Calculated properties

1. TiY3O6 in R3, no. 146: r2SCAN calculated band-gap energy 0.60 eV
2. Sn4Co in I4_1/acd, no. 142: LDA (remark: doubtful: it includes the strain energy of another functional's geometry) formation energy 0.02 eV per atom
3. Zn3S2Se in P3m1, no. 156, selenium-site bismuth, 1 out of 4: r²SCAN+rVV10 (remark: doubtful: the moment doesn't fit the electron count, so bands are partly filled on this k-mesh) net spin magnetic moment per cell 0.567 μB, maximum local spin moment 0.179 μB
4. YInO3 in P63cm, Ba substituting for Y (site 2 of 2), 1 in 6: LAK net spin magnetic moment per cell 1 μB, maximum local spin moment 0.096 μB
5. Al5NiPt4 in Cmmm, no. 65: HSE06 calculated band-gap energy 0.00 eV
6. Cu5FeAg10 in P4mm, no. 99, intermediate defect pair: PBEsol (remark: doubtful) binding energy Eb of the defect pair (negative for attraction) -0.041 eV
7. Ga4CdSb4Se in Cm, no. 8, antimony-site sulfur (site 2 of 4), 1 out of 12: HSE06 calculated highest occupied to lowest unoccupied eigenvalue gap 0.000 eV
8. Ga2CuAu4Sr in R-3m, no. 166: PET-OMat-S (machine-learned potential) (remark: without LO-TO splitting) highest phonon wavenumber at q = 0 (without LO–TO splitting) 175 cm-1
9. GaZn3ScO6 in R3m, no. 160, neutral gallium-on-zinc antisite defect (site 3 of 3), supercell size: 33 atoms: r²SCAN+rVV10 calculated largest spacing between adjacent energy levels near the Fermi level 1.910 eV, calculated highest occupied to lowest unoccupied eigenvalue gap 0.000 eV
10. cubic MgO2, magnesium-site ruthenium, 1 out of 8: PBEsol+SOC net spin magnetic moment per cell 1.982 μB, maximum local spin moment 0.863 μB, maximum on-site orbital magnetic moment (absolute value) 0.032 μB
11. HfSb in P2_13, no. 198: PBEsol ν (Hill average) 0.273, polycrystalline longitudinal sound velocity 4.237 km s⁻¹, polycrystalline shear wave velocity 2.369 km s⁻¹, θD from the mean sound velocity 282.4 K
12. SnSSe in P6_3mc, no. 186: r²SCAN+rVV10 calculated largest spacing between adjacent energy levels near the Fermi level 1.043 eV, calculated highest occupied to lowest unoccupied eigenvalue gap 1.043 eV; vs lab value: SnSSe (alloy, P-3m1): band gap = 1.59 eV (nanostructure, diffuse reflectance)
13. Na2KCsTe2(10-10) surface in P-3m1, no. 164, 4.6 Å thick: mBEEF VBM depth below vacuum 3.42 eV
14. CuIrB in Fdd2, no. 43, neutral iridium-on-boron antisite defect, vs. pure elements, 24 atoms/cell: PET-OMat-S (machine-learned potential) formation energy E_f 4.25 eV
15. ZnPt2Rh(11-20) surface in R-3m, no. 166, 9.6 Å thick: HSE06 WF 4.72 eV
16. AuY2 in Pnma, no. 62, gold-site palladium, 1 out of 8: SevenNet-l3i5 (machine-learned potential) substitutional energy 0.06 eV
17. cattierite (CoS2): LDA D(E) averaged from about 0.4 eV below to about 0.4 eV above EF 0.661 states/eV per atom, spin polarization around the Fermi energy 12.33 %, maximum local spin moment 0.798 μB; vs lab value: ordered moment = 0.9 μB (pyrite, for Co, 2 K)
18. InNiPdY in F-43m, no. 216: HSE06 calculated band-gap energy 0.00 eV
19. Sn6Au2Mn(100) surface in Immm, no. 71, 9.0 Å thick: HSE06 D(E) averaged from about 0.2 eV below to about 0.2 eV above EF 0.391 states/eV per atom, spin polarization around the Fermi energy -2.14 %, maximum local spin moment 4.390 μB
20. zinc-blende MgSe in F-43m, no. 216: DD-r²SCANH calculated largest spacing between adjacent energy levels near the Fermi level 4.654 eV, calculated highest occupied to lowest unoccupied eigenvalue gap 4.654 eV; vs lab value: band gap = 4.05 eV (zinc blende, 300 K)
21. AlInZrHf in P4mm, no. 99, neutral hafnium interstitial, supercell size: 32 atoms: r2SCAN D(E) averaged from about 0.4 eV below to about 0.4 eV above EF 0.615 states/eV per atom
22. In4Ag4Te3Se5 in P1, no. 1: HSE06 density ρ 5.689 g/cc, mean distance to the closest neighbouring atom 2.661 Å, cell parameter a 7.256 Å, lattice constant b 7.544 Å, lattice constant c 8.897 Å, mean Se–neighbor distance (4 nearest neighbors) 2.656 Å
23. AgAl7 in Fm-3m, Cd substituting for Ag, 1 in 4: r2SCAN substitutional energy 0.45 eV
24. Co5MnTi4(110) surface in P4/mmm, no. 123, 8.3 Å thick: r2SCAN (remark: doubtful) D(E) averaged from about 0.2 eV below to about 0.2 eV above EF 0.576 states/eV per atom, spin polarization around the Fermi energy -5.10 %, maximum local spin moment 3.772 μB
25. Ag4PdSr in F-43m, no. 216, strontium-site yttrium, 1 out of 4: rVV10 (remark: doubtful: it includes the strain energy of another functional's geometry) substitutional energy -0.46 eV
26. CaCsSbCl6 in P312, no. 149, antimony-site lead, 16.7% Pb doping: PBEsol (remark: doubtful: the moment doesn't fit the electron count, so bands are partly filled on this k-mesh) net spin magnetic moment per cell 0.520 μB, maximum local spin moment 0.036 μB
27. Ti3AsSe3 in P63/m, (0001) surface, 3.5 Å film: PET-OMat-S (machine-learned potential) specific surface energy 0.50 J/m^2
28. NiFe2Mn in R-3m, no. 166: MEAM (force field) compression modulus 166 GPa
29. TiBaS3 in P4mm, no. 99: PBEsol calculated band-gap energy 0.00 eV; vs lab value: TiBaS3 (hexagonal, P63cm): band gap = 0.3 eV (approximate value)
30. In4P3Sb in P1, no. 1, neutral phosphorus vacancy defect (site 1 of 3), vs. pure elements, 32 atoms/cell: mBEEF (remark: doubtful: it includes the strain energy of another functional's geometry) formation energy E_f 2.74 eV
31. Sc2BiY5O12 in P1, no. 1: r2SCAN median energy of optical transitions 8.462 eV, formation energy referenced to the R-3 phases of Y3ScO6 and Bi3ScO6 6.629 meV/atom
32. VMo2WTe8 in Pmm2, no. 25, neutral tellurium vacancy defect (site 3 of 4), supercell size: 24 atoms: HSE06 (remark: doubtful: the cell, or its vacuum, may be too small for this result) D(E) averaged from about 0.4 eV below to about 0.4 eV above EF 0.166 states/eV per atom, spin polarization around the Fermi energy 9.35 %, net spin magnetic moment per cell 1.578 μB, maximum local spin moment 1.990 μB